Calculated properties

- Mn3MgLi2O8 (space group R-3m): r²SCAN computed band gap 1.94 eV
- Zn2Cd5O7 (space group C2/m): SevenNet-l3i5 (machine-learned potential) Hill shear modulus 42.13 GPa, VRH Young's modulus 114.3 GPa, Poisson's ratio (Hill) 0.356, polycrystalline longitudinal sound velocity 5.011 km/s, vt (polycrystal) 2.369 km/s, Debye temperature (elastic) 340.0 K
- PtSnS4 (space group C2/m): PET-MAD-S 1.6+D3(BJ) (machine-learned potential) lowest q = 0 optical phonon frequency ν_opt (minus sign if imaginary) 97.31 cm⁻¹
- VNb2TaO8 (space group P2/m), -2% uniaxial strain along [100]: GGA-PBE first-shell V bond distance (max.) 2.007 angstrom, mean lateral strain ε_lat 0.764 %
- TiCrC (space group P3m1): MACE-MPA-0 (machine-learned potential) volume per atom 11.2 Å^3/atom
- A15 GaNb3, -3% uniaxial strain parallel to [001]: GGA-PBE volume per atom 17.1 Å^3/atom; vs measured: unstrained GaNb3 (Pm-3n): volume = 17.21 Å³/atom (diffraction)
- SnGe2SiO8 (space group Immm), +4.5% strain along [001], no Poisson relaxation: rigid-ion Morse (force field) E_strain 22.59 meV atom⁻¹, uniaxial stress (+ tensile, − compressive) 15.21 GPa
- ordered In0.5Ga0.5Sb (space group P3m1): GGA-PBEsol compression modulus 46 GPa
- Al4CoPt3 (space group R3): PET-OMat-S (machine-learned potential) C44 73.19 GPa
- FeCo3 (space group Pm-3m): SevenNet-0 (machine-learned potential) compression modulus 200 GPa
- GaB2N2As (space group P3m1), lattice fixed to that of GaB2N2P: GGA-PBEsol computed band gap 0.00 eV
- GaB3P4 (space group Cm): r²SCAN volume per atom 13.6 Å^3/atom
- NbMo (space group Pm-3m): MACE-MPA-0 (machine-learned potential) compression modulus 254 GPa
- Al2In2N3As (space group Cm), -1.2% uniaxial strain parallel to [010]: PET-OMAD-S (machine-learned potential) E_strain 0.684 meV atom⁻¹, uniaxial stress (+ tensile, − compressive) -1.272 GPa
- Ta2CaO6 (space group Fm-3m): GGA-PBE compression modulus 203 GPa
- TlNiTi (space group P-62m): r²SCAN computed band gap 0.00 eV